Task: estimate the GGA-PBE result for intermetallic IrSn$_2$ (#225).
Answer: volume 22 A^3/atom
In experiments on it, the volume is 21.22 Å³/atom (diffraction).